First-principles data

| compound | symmetry | case | functional | remark | result | measured |
|---|---|---|---|---|---|---|
| titanium selenide TiSe | P-6m2, No. 187 | - | GFN1-xTB (tight binding) | - | near-Fermi-level density of states (DOS, window half-width ≈ 0.4 eV) 3.174 states/eV per atom | - |
| gold indium tin antimonide Au2In2SnSb | P-4m2, No. 115 | Pb substituting for Sb, 1 in 4 | r²SCAN | - | near-Fermi-level density of states (DOS, window half-width ≈ 0.4 eV) 0.396 states/eV per atom | - |
| Ag6NbSbSe6Te2 | R3m, No. 160 | - | r²SCAN | - | E_f -0.23 eV atom⁻¹ | - |
| magnesium cadmium tin oxide Mg3CdSn2O8 | C2/m, No. 12 | neutral vacancy on the Sn sublattice, 28-atom cell | AM05 | - | total magnetic moment per cell 3.999 Bohr magnetons; highest spin moment of any atom 0.602 Bohr magnetons | - |
| Hf4Zr2C3N3 | Pmm2, No. 25 | neutral vacancy on the Hf sublattice (site 4 of 4), 24-atom cell | PBEsol | - | near-Fermi-level density of states (DOS, window half-width ≈ 0.4 eV) 0.158 states/eV per atom | - |
| Y8GeAs3Te3 | R-3m, No. 166 | neutral H at an interstitial site, 30-atom cell, from the pure elements | PET-OMAD-S (machine-learned potential) | - | formation energy -0.77 eV | - |
| erbium iridium silicide ErIr2Si2 | I4/mmm, No. 139 | neutral vacancy on the Er sublattice, 25-atom cell | HSE12s | - | degree of spin polarisation around EF 0.39 %; total magnetic moment per cell 12.2 Bohr magnetons; highest spin moment of any atom 3.038 Bohr magnetons | - |
| TiNb10 | C2/m | (001) surface, 6.2 Å film | PBEsol | - | near-Fermi-level density of states (DOS, window half-width ≈ 0.2 eV) 1.105 states/eV per atom | - |
| ScAgGe | P-6m2 | - | PET-OMAD-S (machine-learned potential) | - | elastic modulus C44 55.74 GPa; polycrystalline Poisson's ratio ν (Hill average) 0.279; isotropic aggregate VP 4.818 km s⁻¹; S-wave velocity of the polycrystalline material 2.667 km s⁻¹; elastic Debye temperature θD 337.1 K | - |
| MgGeO3 ilmenite | - | Ru substituting for Ge, 12.5% Ru | OFR2 | doubtful | calculated largest energy gap near the Fermi level 1.578 eV | undoped MgGeO3 (Pbca): optical gap 5.68 eV (polycrystal, 295 K, diffuse reflectance) |
| titanium rhodium germanide TiRh2Ge | I4/mmm, No. 139 | - | PET-OMAD-S (machine-learned potential) | - | V/N 13.8 A^3/atom | - |
| lithium iron lead oxide LiFePb2O6 | R3, No. 146 | - | r²SCAN | doubtful: the run may have ended in a false, metastable or unconverged electronic or spin state | lattice parameter a 5.359 angstrom; cell length c 13.82 angstrom; calculated density 8.305 g/cc; nearest-neighbor distance averaged over all atoms 1.960 angstrom | - |
| Ta4CN | C2/m, No. 12 | - | r²SCAN | - | lattice parameter a 11.16 angstrom; unit cell dimension b 3.099 angstrom; cell length c 5.369 angstrom; calculated density 15.29 g/cc; nearest-neighbor distance averaged over all atoms 2.175 angstrom; lattice parameter β (conventional cell) 118.7 degrees | - |
| Nb14VSn intermetallic | P4/mmm, No. 123 | Ta substituting for Nb (site 3 of 5), 1 in 28 | optB88-vdW | - | near-Fermi-level density of states (DOS, window half-width ≈ 0.4 eV) 1.162 states/eV per atom | - |
| strontium cadmium oxide Sr2CdO3 | P-3m1, No. 164 | (10-10) slab, 15.4 Å film | HSE06 | doubtful: the cells may differ in a second way, such as a distortion that only some of them made, so their differences needn't come from the stated change | CBM depth below vacuum 1.73 eV | - |
| MgPtNiAl intermetallic | F-43m, No. 216 | (110) slab, 17.0 Å film | r²SCAN-L | - | near-Fermi-level density of states (DOS, window half-width ≈ 0.2 eV) 0.513 states/eV per atom | - |
| stannite Cu2HgGeS4 | - | Cd substituting for Cu, 1 in 8 | r²SCAN+rVV10+SOC | doubtful: it includes the strain energy of another functional's geometry | substitution energy E_sub 0.49 eV | - |
| La3IrNi2Sn3 intermetallic | P-62m, No. 189 | - | r²SCAN | - | lattice parameter a 7.484 angstrom; cell length c 4.185 angstrom; calculated density 8.856 g/cc; nearest-neighbor distance averaged over all atoms 2.906 angstrom; shortest interatomic distance 2.803 angstrom | - |
| indium gallium aluminum phosphide In3GaAl3P7 | Imm2, No. 44 | Pb substituting for In (site 1 of 3), 1 in 6 | HSE06 | - | calculated largest energy gap near the Fermi level 0.964 eV; calculated highest occupied to lowest unoccupied eigenvalue gap 0.000 eV | - |
| tantalum niobium silicide Ta2NbSi2 | P4/mbm, No. 127 | W substituting for Nb, 1 in 6 | TPSS | - | near-Fermi-level density of states (DOS, window half-width ≈ 0.4 eV) 0.556 states/eV per atom | - |
| CaMg2P2O8 | P-3, No. 147 | (10-11) slab, 7.7 Å film | BEEF-vdW | - | E_vac − E_VBM 6.84 eV | - |
| magnesium telluride MgTe | Fm-3m, No. 225 | - | HSE06 | - | median photon energy hν for optical transitions 5.016 eV | - |
| iridium palladium silicide IrPdSi2 | P2_1/m, No. 11 | (001) slab, 12.1 Å film | PBEsol | - | WF 4.69 eV | - |
| CePdAl3 | I4mm | (100) surface, 4.3 Å film | r²SCAN | - | WF 4.21 eV | - |
| thallium rhenium bromide Tl2ReBr6 | C2/m, No. 12 | - | rVV10 | not the ground state | E_f -0.82 eV atom⁻¹ | - |
| TiNbO4 | Pmma | (100) surface, 5.8 Å film | HSE06 | - | CBM depth below vacuum 3.67 eV | - |
| ordered Ge0.125Si0.875 | R-3m, No. 166 | As substituting for Ge, under +0.8% of biaxial strain in the (0001) plane ({111} on the underlying cubic axes), 1 in 4 | SCAN+rVV10 | - | near-Fermi-level density of states (DOS, window half-width ≈ 0.4 eV) 0.425 states/eV per atom | - |
| TaAl | I41/amd | (001) surface, 10.7 Å film | r²SCAN+SOC | - | WF 4.16 eV | - |
| cesium lead zinc sulfide Cs2PbZn2S4 | C2/m, No. 12 | (010) slab, 8.1 Å film | HSE06 | - | E_surf 0.27 J m⁻² | - |
| scandium gallium telluride Sc5Ga2Te | Fmmm, No. 69 | Si substituting for Ga, 1 in 8 | TM | - | near-Fermi-level density of states (DOS, window half-width ≈ 0.4 eV) 1.150 states/eV per atom | - |
| Y4PtAl3 intermetallic | Pmm2, No. 25 | Ga substituting for Pt, 1 in 4 | PET-MAD-S 1.6 (machine-learned potential) | - | substitution energy E_sub 1.19 eV | - |
| YRhBi2 | P4/nmm | (100) surface, 11.3 Å film | HSE06 | - | calculated electronic band gap 0.00 eV | - |